Compound, Space group, Case, measured, Method, Remark, Result
2H delafossite CuCrO₂, -, -0.75% biaxial strain parallel to (0001), -, LDA, -, net magnetic moment μ 0.75 Bohr magnetons per atom
Cd₄ZnSTeSe₃, C2, -, -, TASK, -, calculated lowest direct bandgap 1.937 eV
Pd₅Zn₄Al, P4/mmm, -, -, PET-OMAD-S (machine-learned potential), without LO-TO splitting, highest-frequency Γ mode without LO–TO splitting 297 cm-1
Ba₆Pd₅O₁₅, R32, -, -, HSE, "doubtful: a missing or small moment may come from starting with too little spin, or none", calculated bandgap energy 1.27 eV
BaMnSi, P2₁3, -, -, GGA-PBE, -, maximum site-projected spin moment 3.220 μ_B
BaWO₃, Pm3̄m, -, -, SevenNet-0 (machine-learned potential), -, V/N 14.5 Å³/atom
KBa₂BiO₅, Immm, -, -, GGA-PBEsol, -, V/N 18.5 Å³/atom
CsRbK2Sr4Bi4, I4mm, -, -, DD-PBE0, -, calculated lowest direct bandgap 1.307 eV; median optical transition energy E_med 3.493 eV
Nb₂MoWS₆Se₂, P1, -1% biaxial strain parallel to (001), -, r2SCAN+D3(BJ), -, a 6.345 angstrom; b lattice parameter 6.516 angstrom; length of lattice vector c 6.583 angstrom; D_calc 5.994 g/cm³; mean NN distance 2.434 angstrom; minimum first-shell distance around Nb 2.436 angstrom
MgTlO6Br, P-31m, -, -, MACE-MPA-0 (machine-learned potential), -, highest zone-center phonon frequency of the computed cell 546.8 cm-1; energy difference ΔE with respect to the P312 ordered configuration 210.6 meV per atom
MnFe₄Pd₂Ni, P4/mmm, uniaxial strain ε = +1.2% along [100], -, MGGAC, -, net magnetic moment μ 2.17 Bohr magnetons per atom
C4H6N6O3, C2/c, -, "a = 12.844, b = 8.919, c = 6.988 Å (100 K, X-ray diffraction, on the paper's own axes)", r2SCAN+D3(BJ), -, a 12.75 angstrom; b lattice parameter 8.870 angstrom; D_calc 1.736 g/cm³; mean NN distance 1.148 angstrom; lattice angle β of the conventional cell 114.0 °
ErLi₂Au₃, P4/mmm, -, -, LDA, not the ground state; doubtful, density of states N(E) averaged over approximately EF ± 0.2 eV 2.843 states/eV per atom
TiAlO₃, R3m, -, -, LDA, -, maximum site-projected spin moment 0.761 μ_B
PdSn₃P₄, Pmm2, -, -, r²SCAN, -, calculated bandgap energy 0.00 eV
ScAg2O4, I41/a, +1.5% uniaxial strain along [001], -, LAK, "doubtful: the average over energy may be far from the value at the Fermi level itself, and can even change the other way", density of states N(E) averaged over approximately EF ± 0.4 eV 0.511 states/eV per atom